Simulation summary

tetragonal neodymium gold antimonide NdAuSb$_{2}$ in P4/nmm by r2SCAN+rVV10 -> volume 25 Å³ per atom
orthorhombic lutetium cobalt boride Lu$_{2}$CoB$_{6}$ in Pbam by DFT-r2SCAN -> volume 10 Å³ per atom [measured: volume 9.87 Å³/atom (diffraction)]
orthorhombic lanthanum nickel germanide La$_{3}$Ni$_{2}$Ge$_{3}$ in Cmcm by DFT-r2SCAN -> volume 23 Å³ per atom
tetragonal gallium tantalum vanadium oxide GaTaVO$_{6}$ in P4$_{2}$nm by r2SCAN+U -> volume 10 Å³ per atom
K3AgPu2O9 in P-3m1 by DFT-r2SCAN -> volume 15 Å³ per atom
L10 PdPt in P4/mmm by DFT-r2SCAN -> volume 15 Å³ per atom
tetragonal intermetallic Y$_{2}$Ni$_{3}$AuGa$_{4}$ in P-4m2 by DFT-r2SCAN -> volume 17 Å³ per atom
LiTlRuBr6 in P312 by r2SCAN+rVV10 -> volume 29 Å³ per atom
cubic manganese cobalt carbide Mn$_{2}$Co$_{6}$C in Fm-3m by DFT-r2SCAN -> volume 11 Å³ per atom
hexagonal intermetallic CaPt$_{3}$Al$_{2}$ in P6/mmm by DFT-r2SCAN -> volume 18 Å³ per atom
trigonal F$_{6}$K$_{2}$Se in P-3m1 by DFT-r2SCAN -> volume 15 Å³ per atom
rhombohedral C$_{2}$Cs$_{2}$EuO$_{6}$ in R-3m by DFT-r2SCAN -> volume 17 Å³ per atom
orthorhombic intermetallic SrPtSn$_{4}$ in Cmcm by DFT-r2SCAN -> volume 26 Å³ per atom
triclinic H$_{3}$O$_{6}$P$_{2}$Rb in P-1 by DFT-r2SCAN -> volume 13 Å³ per atom
Ca2Pt6GeAs in Pmmn by DFT-r2SCAN -> volume 20 Å³ per atom
triclinic C$_{12}$H$_{34}$N$_{2}$Nd$_{2}$O$_{26}$P$_{4}$ in P-1 by r2SCAN+rVV10 -> volume 9 Å³ per atom
monoclinic intermetallic Sr$_{2}$In$_{2}$Sn$_{3}$ in C2/m by DFT-r2SCAN -> volume 30 Å³ per atom
RbNa(NH2)2 in Pnma by r2SCAN+rVV10 -> volume 12 Å³ per atom
orthorhombic tantalum antimonide Ta$_{5}$Sb in Cmmm by DFT-r2SCAN -> volume 18 Å³ per atom
Sc12Cu5Bi in Immm by DFT-r2SCAN -> volume 21 Å³ per atom
ErPtSb in F-43m by DFT-r2SCAN -> volume 23 Å³ per atom
tetragonal BrIRbTl in P4/mmm by r2SCAN+rVV10 -> volume 42 Å³ per atom
orthorhombic As$_{2}$Ba$_{3}$NSr in Immm by r2SCAN+rVV10 -> volume 31 Å³ per atom
orthorhombic sodium strontium europium antimonide Na$_{3}$SrEu$_{2}$Sb$_{3}$ in Amm2 by r2SCAN+rVV10 -> volume 31 Å³ per atom
monoclinic intermetallic Co$_{6}$NiPd in C2/m by DFT-r2SCAN -> volume 11 Å³ per atom
triclinic intermetallic Zn$_{3}$Ga$_{3}$Al$_{2}$ in P-1 by DFT-r2SCAN -> volume 16 Å³ per atom
tetragonal intermetallic UScPt$_{6}$ in P4/mmm by DFT-r2SCAN -> volume 17 Å³ per atom
monoclinic intermetallic Mg$_{6}$Ir$_{3}$Zn in C2/m by DFT-r2SCAN -> volume 18 Å³ per atom
monoclinic lanthanum palladium platinum nitride La$_{6}$Pd$_{2}$PtN in P2$_{1}$/c by DFT-r2SCAN -> volume 28 Å³ per atom
monoclinic calcium lanthanum carbide CaLaC in C2/m by DFT-r2SCAN -> volume 31 Å³ per atom
orthorhombic AsCr$_{2}$MnO$_{8}$ in Cmmm by r2SCAN+U -> volume 9 Å³ per atom
orthorhombic intermetallic LaIrIn in Pnma by DFT-r2SCAN -> volume 23 Å³ per atom